Calculated properties

K4Au4Se7S [Imm2]
functional: r2SCAN meta-GGA
hole mass (harmonic mean over directions): 1.702 m_e
energy of mixing from KAuSe2 and KAuS2 in the P4/mbm structure: 2.123 meV/atom

Pt-Pd compound Pt$_{5}$Pd$_{7}$ [Cm, no. 8]
functional: HSEsol
density of states within about 0.4 eV of the Fermi level: 1.226 states/eV per atom

chalcopyrite copper gallium diselenide, point defect Fe$_{Ga}$, 1 in 8
functional: r2SCAN meta-GGA
substitution energy: 0.99 eV

scandium bismuth oxide ScBiO$_{3}$ [P$\bar{1}$, no. 2], neutral point defect V$_{O}$ (next to 1 Bi and 1 Sc), 30-atom cell, from the pure elements
functional: GGA-PBEsol
formation energy: 3.58 eV

SrHOI [P6$_{3}$mc, no. 186], (11$\bar{2}$0) face, 4.2 Å film
functional: r2SCAN meta-GGA
electron affinity: 1.67 eV

CaY3, (0001) film, about 11 Å thick ({0001} on the underlying hexagonal axes), with Mg for the outermost Ca
functional: LDA+SOC
work function: 3.39 eV

AlB$_{2}$N$_{2}$P [I$\bar{4}$m2, no. 119], (100) face, 8.9 Å film
functional: HISS
electron affinity: 3.32 eV

manganese tantalum oxide Mn$_{2}$Ta$_{2}$O$_{7}$ [C2/m, no. 12]
functional: PBEsol+DMFT
remark: not the ground state
largest lasting moment of a d shell in the paramagnet: 4.844 μB
largest instantaneous moment of a d shell: 4.860 μB

hafnium titanium nitride HfTi$_{7}$N$_{4}$ [Imm2, no. 44], (010) face, 3.5 Å film
functional: HSE06 hybrid DFT
density of states within about 0.2 eV of the Fermi level: 0.670 states/eV per atom

Au3AgZn4 [R-3m], (11-20) surface, 11.0 Å film
functional: MACE-MPA-0 (machine-learned potential)
surface energy: 0.66 J/m²

La3YRu4Pb4Si4 [Cm]
functional: PET-OMat-S (machine-learned potential)
bulk modulus: 87 GPa

La4Pt [I4/m], Zn substituting for Pt, 1 in 5
functional: r2SCAN+SOC
substitution energy: 1.56 eV

Ti-Ru-Zn compound Ti$_{5}$Ru$_{4}$Zn [P4/mmm, no. 123], neutral point defect V$_{Ti}$ (site 1 of 3), 40-atom cell, from the pure elements
functional: GGA-PBEsol
remark: doubtful
formation energy: 4.22 eV

praseodymium oxytelluride (Pr$_{2}$O$_{2}$Te) [I4/mmm, no. 139]
functional: PBEsol+SOC
theoretical band gap: 0.00 eV
observed: band gap = 2.6 eV (powder, diffuse reflectance)

barium orthovanadate (Ba$_{3}$V$_{2}$O$_{8}$) [R$\bar{3}$m, no. 166], point defect Zr$_{Ba}$ (6-fold site), 16.7% Zr
functional: LC-ωPBE
net spin moment of the cell: 2 μB

Ti2CSb [R-3m], (11-20) surface, 4.8 Å film
functional: LDA (VWN)
remark: doubtful: it includes the strain energy of another functional's geometry
surface energy: 2.19 J/m²

gallium aluminum antimonide GaAl$_{3}$Sb$_{4}$ [Pm, no. 6], point defect In$_{Ga}$, 1 in 4
functional: CAM-B3LYP
theoretical widest gap near the Fermi level: 3.512 eV
theoretical gap between filled and empty levels: 3.512 eV

MoKPO$_{5}$Cl [P4/nmm, no. 129], (100) face, 9.7 Å film
functional: HSE06 hybrid DFT
theoretical band gap: 2.55 eV

LaTaO4 [Cmc21], C substituting for O (site 1 of 4), 6.25% C
functional: HISS
theoretical widest gap near the Fermi level: 3.238 eV
theoretical gap between filled and empty levels: 3.238 eV
net spin moment of the cell: 2 μB
largest spin moment on one atom: 1.117 μB

δ-Al$_{3}$Pd$_{2}$, (10$\bar{1}$0) face, 7.3 Å film
functional: HSE06 hybrid DFT
density of states within about 0.2 eV of the Fermi level: 0.273 states/eV per atom

vanadium telluride V$_{3}$Te$_{2}$ [I4/mmm, no. 139], 2D form, 2 layers
functional: HISS+SOC
work function: 4.05 eV

B7P2As3Sb2 [R3m]
functional: DFT-LDA
theoretical widest gap near the Fermi level: 0.452 eV
theoretical gap between filled and empty levels: 0.452 eV

copper titanium telluride Cu$_{4}$TiTe$_{4}$ [I$\bar{4}$2m, no. 121]
functional: optB88-vdW
electron effective mass: 0.87 electron masses

AlCr$_{2}$B$_{2}$ MAB phase, (100) face, 5.8 Å film
functional: GGA-PBEsol
magnetic moment: 0.42 μB per atom